First-principles data

Calculations on the GaAl3O6 (11-20) surface (R3, #146) with G0W0 from r2SCAN, with the vacuum from r2SCAN yield an IP (G0W0) of 10.40 eV and an E_vac − E_CBM (G_0W_0) of 2.27 eV.
With band alignment in G0W0 (on r2SCAN's bands), we obtain for the PbGeTeO6 (0001) surface (P312, #149) an IP (G0W0) of 6.67 eV and an EA (G0W0, most stable surface) of 2.39 eV.
Calculations on the InCrNbO7 (0001) surface (R-3, #148) with band alignment in G0W0 (on r2SCAN's bands) yield an IP (G0W0) of 10.46 eV and an EA (G0W0, most stable surface) of 6.53 eV.
Calculations on the KNa3Ga4Te8 (100) surface (P422, #89) with band alignment in G0W0 (on r2SCAN's bands) yield an IP (G0W0) of 6.34 eV, an E_vac − E_CBM (G_0W_0) of 4.96 eV, a G0W0 driving force for photocatalytic hydrogen evolution at pH 7 of -0.93 eV, an E(O2/H2O) − E_VBM (G0W0, pH 7) of 1.09 eV and a limiting driving force for water splitting at pH 7 on the most stable surface (G0W0) of -0.93 eV.
Calculations on the LiMgCd2BeInS6 (001) surface (P2/m, #10) with band alignment in G0W0 (on r2SCAN's bands) yield an IP (G0W0) of 8.08 eV and an E_vac − E_CBM (G_0W_0) of 4.71 eV.
With band alignment in G0W0 (on r2SCAN's bands), we obtain for the Cs4Na3CaSbTe3 (001) surface (P21/m, #11) an IP (G0W0) of 3.10 eV and an EA (G0W0, most stable surface) of 0.42 eV.
Calculations on the Ta2WMo2O14 (001) surface (P-1, #2) with band alignment in G0W0 (on r2SCAN's bands) yield an IP (G0W0) of 9.76 eV and an EA (G0W0, most stable surface) of 6.12 eV.
Calculations on the CaPb2MgTe2O12 (100) surface (Cmm2, #35) with band alignment in G0W0 (on r2SCAN's bands) yield an IP (G0W0) of 8.84 eV and an EA (G0W0, most stable surface) of 6.74 eV.
With band alignment in G0W0 (on r2SCAN's bands), we obtain for the Cs2LiAlAs2 (010) surface (Ibam, #72) an IP (G0W0) of 2.25 eV and an EA (G0W0, most stable surface) of -0.34 eV.
With band alignment in G0W0 (on r2SCAN's bands), we obtain for the LiTlO2 (100) surface (I41/amd, #141) (against: TiO2) (remark: about 0.5 eV more on a face of like energy) an IP (G0W0) of 6.00 eV, an E_vac − E_CBM (G_0W_0) of 4.67 eV, a G0W0 hole injection barrier from rutile TiO2 of -2.18 eV and a G_0W_0 min(CBO, VBO) vs. rutile TiO2 of -2.18 eV.
Calculations on the rock-salt SrTe (100) surface (Fm-3m, #225) with band alignment in G0W0 (on r2SCAN's bands) yield an IP (G0W0) of 5.78 eV and an EA (G0W0, most stable surface) of 2.49 eV. Experiment gives SrTe (Fm-3m) an electron affinity of 2.4 eV (temperature dependence of conductivity and thermionic emission).
Calculations on the Li2CaSiO4 (100) surface (I-42m, #121) with band alignment in G0W0 (on r2SCAN's bands) yield an IP (G0W0) of 9.87 eV and an E_vac − E_CBM (G_0W_0) of 1.19 eV.
Calculations on the BaSi2O2N2 (100) surface (Pbcn, #60) (against: ZnO) with G0W0 from r2SCAN, with the vacuum from r2SCAN yield an IP (G0W0) of 4.00 eV and an E_vac − E_CBM (G_0W_0) of -1.50 eV.
Calculations on the Pb3Zr2TiO12 (010) surface (P2/c, #13) with band alignment in G0W0 (on r2SCAN's bands) (remark: about 0.3 eV more on a face of like energy) yield an IP (G0W0) of 8.13 eV and an EA (G0W0, most stable surface) of 4.84 eV.
Calculations on the trirutile-type Al2TeO6 (110) surface with band alignment in G0W0 (on r2SCAN's bands) yield an IP (G0W0) of 10.09 eV and an E_vac − E_CBM (G_0W_0) of 4.74 eV.
With band alignment in G0W0 (on r2SCAN's bands), we obtain for the (001) surface of Cs3Li2GeAsP2 (P-1) an IP (G0W0) of 2.22 eV and an EA (G0W0, most stable surface) of 0.07 eV.
With band alignment in G0W0 (on r2SCAN's bands), we obtain for the RaBa(O2)2 (401) surface (Pnma, #62) an IP (G0W0) of 5.48 eV and an E_vac − E_CBM (G_0W_0) of 0.09 eV.
Calculations on the Tm2OS2 (10-2) surface (P21/c, #14) with band alignment in G0W0 (on r2SCAN's bands) (remark: 4f levels left out) yield an IP (G0W0) of 6.84 eV, an E_vac − E_CBM (G_0W_0) of 2.60 eV, a G0W0 hole injection barrier from rutile TiO2 of -1.32 eV, a G_0W_0 min(CBO, VBO) vs. rutile TiO2 of -1.32 eV and a G0W0 conduction band offset at the most stable surface relative to rutile TiO2 of 2.17 eV.
With band alignment in G0W0 (on r2SCAN's bands), we obtain for the (0001) surface of BiSbO3(SeO4) (P-3) an IP (G0W0) of 10.72 eV and an E_vac − E_CBM (G_0W_0) of 6.04 eV.
Calculations on the (001) surface of InO(NO3) (P21/c) with band alignment in G0W0 (on r2SCAN's bands) yield an IP (G0W0) of 10.32 eV and an EA (G0W0, most stable surface) of 5.70 eV.
With band alignment in G0W0 (on r2SCAN's bands), we obtain for the (0001) surface plane of TlIn2Ga2O6(AsO4) (R-3, #148) an IP (G0W0) of 11.46 eV and an EA (G0W0, most stable surface) of 8.60 eV.
Calculations on the (0001) surface of Sb2P2TeO8(PO4)2(P2O7) (R-3) with band alignment in G0W0 (on r2SCAN's bands) yield an IP (G0W0) of 11.78 eV and an EA (G0W0, most stable surface) of 7.52 eV.
Calculations on the (110) surface of Ge7SiO16 (Cmmm) with band alignment in G0W0 (on r2SCAN's bands) (remark: about 0.3 eV less on a face of like energy) yield an IP (G0W0) of 10.16 eV and an EA (G0W0, most stable surface) of 5.29 eV.
Calculations on the NaLuP2S6 (001) surface (C2, #5) with band alignment in G0W0 (on r2SCAN's bands) yield an IP (G0W0) of 8.02 eV and an EA (G0W0, most stable surface) of 3.70 eV.
Calculations on the CsGaSi3P4 (001) surface (P21/m, #11) (atoms: as cut) with band alignment in G0W0 (on r2SCAN's bands) yield an IP (G0W0) of 1.90 eV and an E_vac − E_CBM (G_0W_0) of -0.52 eV.
With band alignment in G0W0 (on r2SCAN's bands), we obtain for the TlHo3(AsO4)4 (010) surface (Pmmn, #59) (remark: 4f levels left out) an IP (G0W0) of 9.74 eV and an EA (G0W0, most stable surface) of 4.82 eV.
With band alignment in G0W0 (on r2SCAN's bands), we obtain for the (111) surface of BaSrZnTeO6 (F-43m) (remark: from the mean of two faces 0.5 eV apart; about 1.4 eV more on a face of like energy; the crystal distorts in a learned potential) an IP (G0W0) of 6.55 eV and an E_vac − E_CBM (G_0W_0) of 2.97 eV.
With band alignment in G0W0 (on r2SCAN's bands), we obtain for the CaBiSbO6 (0001) surface (P312, #149) an IP (G0W0) of 7.36 eV and an EA (G0W0, most stable surface) of 3.59 eV.
Calculations on the (001) surface of Bi6MoO9Cl6 (C2/m) with band alignment in G0W0 (on r2SCAN's bands) yield an IP (G0W0) of 9.04 eV and an EA (G0W0, most stable surface) of 6.83 eV.
Calculations on the TlGaF6 (2-1-16) surface (R-3, #148) with band alignment in G0W0 (on r2SCAN's bands) (remark: about 0.7 eV more on a face of like energy) yield an IP (G0W0) of 12.10 eV and an EA (G0W0, most stable surface) of 5.58 eV.
Calculations on the Cs3CaMgZnAs3 (100) surface (Aem2, #39) with band alignment in G0W0 (on r2SCAN's bands) yield an IP (G0W0) of 2.21 eV and an E_vac − E_CBM (G_0W_0) of 0.08 eV.
With band alignment in G0W0 (on r2SCAN's bands), we obtain for the SnSiO2F4 (001) surface (Cmme, #67) (remark: the crystal distorts in a learned potential) an IP (G0W0) of 12.44 eV and an EA (G0W0, most stable surface) of 4.57 eV.